Calculated properties

TaB2PO8 (space group R3); HSE06, on the structure from r2SCAN+rVV10, of the electrons alone, at long wavelengths; n (HSE06): 1.519; Δn (HSE06): 0.002
B2C2Sc (space group Pbam); r2SCAN; calculated band gap: 0.0 eV
ScMoGe (space group P4/nmm); r2SCAN; volumetric mass density: 6.69 g/cc; cohesive energy (E_coh): 5.07 eV/atom; electronic density of states at the Fermi level N(EF): 0.732 per eV per atom
lithium nickel osmium silicide Li2NiOs3Si2 (space group P-4m2); r2SCAN; volumetric mass density: 12.38 g/cc; decomposition energy ΔEd (compound minus competing phases): 127 meV/atom; cohesive energy (E_coh): 5.37 eV/atom; electronic density of states at the Fermi level N(EF): 0.61 per eV per atom
lithium fluoride LiF3 (space group R-3c); r2SCAN; volume: 10 Å3/atom
BFHf (space group P-3m1), wavelength: 633, thickness: 10; PBEsol, for the best-conducting or the mean polarisation; lowest plasmon energy ħω_p (highest-conductivity or averaged polarization): 15.59 eV
magnesium aluminum boride MgAlB4 (space group P6/mmm); r2SCAN; total solar absorptance of a smooth, flat surface: 40 %; −Re(ε)/Im(ε) at a wavelength of 555 nm: 0.00; reflectance at 555 nm: 43 %; visible light transmittance of a film 10 nm thick: 49 %; difference in %R between polarizations (λ = 555 nm): 33 points; ratio of the second-largest to the largest principal plasma energy: 1
rubidium silver gold bromide Rb2AgAuBr6 (space group C2/m); r2SCAN+rVV10; magnetic moment per atom: 0.0 Bohr magnetons per atom
rubidium cadmium antimonide RbCd2Sb2 (space group I4/mmm); PBEsol; volumetric mass density: 6.09 g/cc; electronic density of states at the Fermi level N(EF): 0.41 per eV per atom
lanthanum cobalt silicide LaCoSi2 (space group Cmcm); r2SCAN; calculated band gap: 0.0 eV
Na2TlBi intermetallic (space group Fm-3m); r2SCAN+rVV10; volumetric mass density: 7.01 g/cc; decomposition energy ΔEd (compound minus competing phases): -28 meV/atom; cohesive energy (E_coh): 2.16 eV/atom
Ba4GeTe2 (space group I-42d), temperature: 300; Boltzmann equation in PET-MAD, on a structure that the potential relaxed and DFT didn't; mean LTC at 300 K (phonon Boltzmann equation, machine-learned force field): 0.78 W m⁻¹ K⁻¹; BTE-calculated κ_latt in the direction of easiest heat flow at 300 K (ML interatomic potential): 0.78 W m⁻¹ K⁻¹; smallest principal value of the MLIP-based BTE lattice thermal conductivity tensor at 300 K: 0.78 W m⁻¹ K⁻¹; anisotropy factor κ_lat(max)/κ_lat(min) at T = 300 K from the BTE with MLIP force constants: 1.00; isotopically pure mean κL at 300 K (MLIP, BTE): 0.79 W m⁻¹ K⁻¹; mode-averaged relative phonon linewidth ⟨Γ/ω⟩ (MLFF + BTE, 300 K): 2.3 %
β-LiPb (space group Pm-3m); r2SCAN; magnetic moment per atom: 0.0 Bohr magnetons per atom
lithium lead arsenide LiPbAs (space group P6_3mc); r2SCAN; magnetic moment per atom: 0.0 Bohr magnetons per atom
calcium gallium germanide CaGaGe (space group P-6m2); r2SCAN; volume: 22 Å3/atom; vs measured: CaGaGe (P63/mmc): volume 22.31 Å³/atom (diffraction)
strontium azide (Sr(N3)2) (space group I4_1/amd); r2SCAN; magnetic moment per atom: 0.0 Bohr magnetons per atom
titanium nickel phosphide TiNiP (space group Pnma); r2SCAN, from the Fermi surface; average plasma frequency ωp: 2.21 eV
barium scandium tungsten oxide Ba3Sc2WO9 (space group P-3m1); HSE06; calculated lowest direct bandgap: 4.06 eV; volumetric mass density: 6.60 g/cc; decomposition energy ΔEd (compound minus competing phases): -43 meV/atom
palladium diphosphide (PdP2) (space group C2/c); PET-OMAD, quasi-harmonic to first order (on a structure that the potential relaxed and DFT didn't); αL (directional avg., 300 K, ML potential): 6.0 ppm/K; linear thermal expansivity α averaged over 300–1000 K with a machine-learned force field: 6.9 ppm/K; MLIP-predicted mode-averaged Gruneisen parameter at T = 300 K: 0.87
lithium tetraiodoaluminate (LiAlI4) (space group Pc); r2SCAN+rVV10; min. optical phonon freq. (Γ point): 27 cm-1; maximum zone-center phonon frequency with LO-TO splitting: 360 cm-1
Ni2AlGe (space group Fm-3m); r2SCAN; magnetic moment per atom: 0.0 Bohr magnetons per atom
YZnPO (space group R-3m); r2SCAN; E_f: -2.1 eV/atom
Cd2B5O9I·H2O (space group P1); PBEsol; magnetic moment per atom: 0.0 Bohr magnetons per atom
scotlandite (lead sulfite); r2SCAN, averaged at 300 K; average hole effective mass: 1.93 m₀
B2CN2 (space group Cm); r2SCAN+rVV10; volumetric mass density: 2.30 g/cc; decomposition energy ΔEd (compound minus competing phases): 110 meV/atom; cohesive energy (E_coh): 7.00 eV/atom
aktashite (As4Cu6Hg3S12); HSE06; magnetic moment per atom: 0.0 Bohr magnetons per atom
La2Mg (space group I4/mmm); anisotropic Eliashberg theory in PBEsol; Tc obtained by solving the anisotropic Eliashberg equations: 4.5 K
Ti2Ga intermetallic (space group I4/mcm); r2SCAN; E_f: -0.4 eV/atom; vs measured: Ti2Ga (P63/mmc): formation enthalpy -117 kJ/mol (powder, 298 K, direct synthesis calorimetry)
BaRhH2 (space group P4/mmm); r2SCAN+rVV10; volumetric mass density: 6.99 g/cc; decomposition energy ΔEd (compound minus competing phases): 41 meV/atom; cohesive energy (E_coh): 3.69 eV/atom; electronic density of states at the Fermi level N(EF): 0.22 per eV per atom
niobium telluride Nb3Te2 (space group I4/mmm); vdW-DF-cx; volume: 22 Å3/atom
lithium copper beryllium silicide Li4CuBeSi2 (space group P-6m2); a learned potential, on a structure that the potential relaxed and DFT didn't; volume after relaxation with a machine-learning interatomic potential instead of DFT: 14.27 Å3/atom; E_f (MLIP energy and geometry, not DFT-relaxed): -0.204 eV/atom; MLIP energy above competing phases (MLIP-relaxed structure, no DFT relaxation): 31 meV/atom
BFe3P2Ti3 (space group P-62m); r2SCAN; magnetic moment per atom: 0.1 Bohr magnetons per atom